Computed values

crystal, symmetry, system, expt., theory, remark, maximum zone-center phonon frequency (no LO-TO splitting) [cm^-1]
MgNb2Ti intermetallic, #123, lattice parameters set to MgZr2Ti values, -, HSE06, without LO-TO splitting, 260
LaPdAl intermetallic, #187, -, -, MACE-MPA-0 (machine-learned potential), without LO-TO splitting, 236
lead tantalum oxide (Pb2TaO4), #139, pressure: 2 GPa, -, PBEsol, without LO-TO splitting, 585
hafnium cobalt nickel silicide (HfCoNiSi3), #160, "(0001) plane strained biaxially by +1%, remaining dimensions unchanged", -, r2SCAN, without LO-TO splitting, 336
ordered WS1.25Se0.75, #156, -, -, HSE06+D3(BJ), without LO-TO splitting, 462
BaSnSb2O8, #164, -, -, PBEsol, without LO-TO splitting, 888
MoSi2-type Au2Al, #139, ε_biax = -0.5% in the (001) plane, -, PBEsol+SOC, without LO-TO splitting, 207
lead aluminum niobium oxide (Pb2AlNbO6), #225, -, -, SevenNet-l3i5 (machine-learned potential), without LO-TO splitting, 782
ordered Mg0.4Cd0.2Zn0.4O, #119, -, -, MACE-MPA-0 (machine-learned potential), without LO-TO splitting, 553
Ag4S3O3, #1, ε_biax = -2% in the (100) plane, -, PBEsol, without LO-TO splitting, 529
K3VO4 (tripotassium vanadate), #121, ε_biax = +2% in the (001) plane, -, r2SCAN, without LO-TO splitting, 827
Na5Ga2 intermetallic, #166, -, -, PBEsol, without LO-TO splitting, 174
beta-As2Te3, R-3m, -, "highest zone-centre phonon 198.3 cm⁻¹ (powder, 295 K, Raman scattering)", LDA, without LO-TO splitting, 195
SrNb2S6, C2/m, -, -, PBEsol, without LO-TO splitting, 439
Hf3ScTi4As4, I4mm, -, -, PBEsol, without LO-TO splitting, 369
cesium mercury telluride (Cs2HgTe2), #139, -, -, PBEsol+D3(BJ), without LO-TO splitting, 214